* GaSe, sheet: DFT (r2SCAN) ionization potential 6.1 eV
* ordered Hg0.125Zn0.875S0.75Se0.25 (Cm), neutral antisite zinc on the sulfur sublattice (site 5 of 6), 32-atom cell: DFT (PBE) mean outward shift of the defect site's first shell of neighbours 0.129 Å, largest shift of a host atom 0.337 Å
* GaSb(100) slab (I-4m2), 13.9 Å film: DFT (PBE) mean distance to the nearest neighbour 2.844 Å, distance between the film's outermost nuclei 11.32 Å, shortest distance between two atoms 2.793 Å
* HfN2Ta (Amm2): DFT (PBEsol) density of states within about 0.4 eV of the Fermi level 0.317 states/eV per atom
* S2Zr(001) slab (P2_1/c), 15.6 Å film: DFT (PBE) ionization potential 5.4 eV [expt.: S2Zr (P-3m1): ionisation energy 6.9 eV (single crystal, (001) face, photoemission threshold)]
* C2K2Pt(11-20) slab (P-3m1), 12.7 Å film: HSE06@PBE theoretical smallest direct gap 1.139 eV
* Ag2Cd3Ni2Sn3 (Pm): DFT (r2SCAN) theoretical band gap 0.0 eV
* NbMoN2 (P-6m2), (11-20) surface, 8.9 Å film: PET-OMAD-S (machine-learned potential) surface energy 1.9 J/m2
* Fe2CoPd (P4/mmm), (110) surface, 7.8 Å film: SevenNet-l3i5 (machine-learned potential) surface energy 2.5 J/m2
* HgMgTe3Zn(11-20) slab (P3m1), 4.5 Å film: hybrid DFT (HSE06) theoretical smallest direct gap 2.821 eV
* Ge (P63/mmc), (0001) surface, 7.4 Å film: PET-OMAD-S (machine-learned potential) surface energy 0.4 J/m2 [expt.: Ge (Fd-3m): surface energy 1.06 J/m² ({111} implied)]
* GaNbSi2(001) slab (P2_1), 5.0 Å film: DFT (PBEsol) (remark: doubtful) density of states within about 0.2 eV of the Fermi level 0.400 states/eV per atom
* ordered Hf0.5Ti0.5Si2(010) slab (Amm2), 7.2 Å film: RPBE density of states within about 0.2 eV of the Fermi level 0.661 states/eV per atom
* ordered In0.5Ga0.5AlO3 (R3): DFT (LDA) formation energy -2.6 eV/atom
* ordered Si2.5Ge0.5C2 (Cm), neutral carbon vacancy (site 2 of 2), 30-atom cell: DFT (r2SCAN) mean outward shift of the defect site's first shell of neighbours -0.054 Å, largest shift of a host atom 0.478 Å
* Ge2Si3Sn (P3m1), substitutional indium impurity at the silicon site (next to 1 Ge and 3 Si), 1 in 12: DFT (PBEsol) lattice constant a 4.056 Å, lattice constant c 9.979 Å, mean distance from the doped site to its 4 nearest neighbours 2.557 Å, change in volume per atom 1.974 %
* MoPb2(0001) slab (P6_422), 12.6 Å film: revPBE (remark: doubtful: it includes the strain energy of another functional's geometry) surface energy 0.4 J/m2
* InTe (R3m), ultrathin sheet, 2 layers: MACE-MPA-0+D3(BJ) (machine-learned potential) cleavage energy 0.3 J/m2
* CrSeTe (P3m1), ultrathin sheet, 3 layers: DFT (PBEsol) (remark: doubtful) work function 5.1 eV
* anti-rutile NTi2: DFT (r2SCAN) density of states within about 0.2 eV of the Fermi level 0.458 states/eV per atom
* chalcopyrite InLiTe2(110) slab, 6.9 Å film: DFT (PBEsol) electron affinity 3.8 eV
* CoLa2Ni7Zn2 (P-6m2): DFT (PBEsol) density 8.532 g/cm³, mean distance to the nearest neighbour 2.496 Å, lattice constant a 5.039 Å, lattice constant c 7.773 Å, mean distance from Ni to its 6 nearest neighbours 2.439 Å, mean distance from Co to its 6 nearest neighbours 2.403 Å
* Al4PdZn (I422): DFT (PBE) lattice constant a 6.216 Å, lattice constant c 5.055 Å
* CHfW (P3m1), substitutional boron impurity at the carbon site, 1 in 9: DFT (r2SCAN) lattice constant a 3.113 Å, lattice constant c 5.025 Å, mean distance from the doped site to its 6 nearest neighbours 2.231 Å, change in volume per atom 0.593 %
* AsGa3P2(100) slab (I-4m2), 3.9 Å film: DFT (LDA) mean distance to the nearest neighbour 2.286 Å, distance between the film's outermost nuclei 4.374 Å, shortest distance between two atoms 2.256 Å
* HfSe4Sn (C2/m), ultrathin sheet, 1 layer: DFT (r2SCAN) ionization potential 6.1 eV
* CN2Nb2Ta(001) slab (Immm), 14.0 Å film: DFT (r2SCAN) theoretical band gap 0.0 eV
* matlockite-type SrFBr (P4/nmm), (100) surface, 6.3 Å film: DFT (PBE) (remark: doubtful: it includes the strain energy of another functional's geometry) surface energy 0.5 J/m2
* S2Se2SnZr (P2/m), ultrathin sheet, 3 layers: PBE+D3(BJ) theoretical band gap 0.0 eV
* CoCuNi (P3m1), neutral cobalt vacancy, 27-atom cell: DFT (PBE) density of states within about 0.4 eV of the Fermi level 1.065 states/eV per atom, spin polarisation near the Fermi level -65.10 %, net spin moment of the cell 19.05 μB, largest spin moment on one atom 1.803 μB
* HfS2Se2Sn (P2/m), neutral tin self-interstitial, 24-atom cell, from the pure elements: PBE+D3(BJ) formation energy -0.2 eV
* alpha-quartz O2Si(0001) slab (P3_121), 5.5 Å film: DFT (LDA) ionization potential 8.3 eV [expt.: O2Si (amorphous): ionisation energy 9.4 eV]